ordered MnSb0.25As0.75 in No. 187; GGA-PBEsol; computed energy gap: 0.00 eV
hexagonal tungsten disilicide(11-20) surface in No. 180, 7.6 Å film; GGA-PBEsol; computed energy gap: 0.00 eV; vs experiment: WSi2 (hexagonal, P6222): band gap = 0.4 eV (film, resistivity vs temperature)
ordered Si0.5Ge0.5(11-20) surface in No. 164, 11.9 Å film, hydrogen-capped; HSEsol; computed energy gap: 1.50 eV; vs experiment: Si0.5Ge0.5 (alloy, amorphous): optical gap = 1.45 eV (film, hydrogenated a-Si,Ge:H, about 50 at.% Ge, glow discharge, Tauc plot)
In6As5P in No. 8; HSE; computed energy gap: 0.34 eV
ordered GaSe0.5S0.5 in No. 186, ultrathin sheet, 2 layers; HSE06@PBE; computed energy gap: 2.55 eV
AgTiGe(10-10) surface in No. 189, 5.8 Å film; GGA-PBE; computed energy gap: 0.00 eV
gold dioxide (AuO2), thin (001)-oriented layer, about 7 Å thick, with Ag for the outermost Au; revPBE; computed energy gap: 0.00 eV
WReS4, ultrathin sheet; GGA-PBE; computed energy gap: 0.00 eV
rutile nickel fluoride; WC (remark: doubtful); computed energy gap: 0.00 eV; vs experiment: band gap = 9.0 eV
YAlO3 in R32; RPBE; computed energy gap: 4.28 eV
ordered Cd0.5Hg0.5S(11-20) surface in No. 156, 6.2 Å film; HSE06@PBE; computed energy gap: 2.54 eV
HfZrW2O10 in P1; GGA-PBE; computed energy gap: 2.18 eV
rutile tin dioxide; revPBE; computed energy gap: 0.84 eV; vs experiment: band gap = 3.6 eV (300 K, optical)
2H-silicon carbide; GGA-PBEsol; computed energy gap: 2.12 eV; vs experiment: band gap = 3.3 eV (2H, 298 K, indirect, approximate)
4H-PbI2 in P63mc, sheet, 2 layers; PBEsol+D3(BJ); computed energy gap: 2.40 eV; vs experiment: PbI2 (P63mc): optical gap = 2.58 eV (nanostructure, 3 layers, 3 nm, 4 K, exciton photoluminescence peak wavelength)
bcc Fe in Im-3m, (110) surface, 10.0 Å film; GGA-PBE; computed energy gap: 0.00 eV; vs experiment: bulk Fe (Im-3m): band gap = 0 eV (a metal, no gap)
CdI2-type germanium diiodide in No. 164, ultrathin sheet, 3 layers; GGA-PBE; computed energy gap: 2.01 eV; vs experiment: bulk GeI2 (P-3m1): band gap = 2.59 eV (optical measurement)
WMo3S8 in Pmm2; HSE06@PBE; computed energy gap: 1.40 eV
ruthenium (Ru) in No. 225, (001) surface, 9.4 Å film; PBE+SOC; computed energy gap: 0.00 eV; vs experiment: bulk Ru (hexagonal, P63/mmc): band gap = 0 eV (a metal, no gap)
InGa5Te6 in No. 8, ultrathin sheet, 2 layers; HSE06@PBE; computed energy gap: 1.87 eV
SnGeSi2O8 in No. 1; r²SCAN; computed energy gap: 3.71 eV
In3AlP2As2 in No. 6; GW (G0W0@PBE); computed energy gap: 0.98 eV
InAlO3 in No. 8; GGA-PBE; computed energy gap: 1.91 eV
SrCuP(11-20) surface in No. 194, 6.2 Å film; r²SCAN; computed energy gap: 0.63 eV
CaZn2P2 in P-3m1, (11-20) surface, 6.0 Å film; HSE; computed energy gap: 1.44 eV
Ca2CrMoO8 in No. 119; PBEsol+U (remark: doubtful); computed energy gap: 2.81 eV
Ca2In in No. 62; WC; computed energy gap: 0.00 eV
high-temperature clinoenstatite (magnesium metasilicate), (001) surface, 4.9 Å film; PBE+D3; computed energy gap: 3.32 eV; vs experiment: bulk MgSiO3 (enstatite, Pbca): band gap = 8.8 eV (300 K, normal-incidence specular reflectance)
Cd2PCl in No. 156, ultrathin sheet, 1 layer; PBE+D3(BJ); computed energy gap: 0.00 eV
D019 YAl3 in P63/mmc, (0001) surface, 6.8 Å film; GGA-PBE; computed energy gap: 0.00 eV
moganite (silica); AM05; computed energy gap: 5.94 eV; vs experiment: SiO2 (amorphous, fused silica): band gap = 8.9 eV
ordered Na0.5Li0.5C(100) surface in No. 44, 8.1 Å film; GGA-PBEsol; computed energy gap: 3.56 eV